DFT results

## hcp Ni (P63/mmc)
WC results
D(E) averaged from about 0.2 eV below to about 0.2 eV above E_F: 2.067 states/eV per atom
spin polarization ratio near the Fermi energy: -82.95 %
largest on-site spin moment: 0.667 μ_B
measured: Ni (Fm-3m): ordered moment 0.6 μB (for Ni, reduced to saturation at 0 K)

## Sn2SiGeSe4S4, 2D slab
GGA-PBE results
⟨d_NN⟩: 2.469 angstrom
z_max − z_min of the atomic positions: 3.083 angstrom
unit cell dimension a: 7.293 angstrom
length of lattice vector b: 12.57 angstrom
mean Se–neighbor distance (3 nearest neighbors): 2.608 angstrom
mean S–neighbor distance (3 nearest neighbors): 2.527 angstrom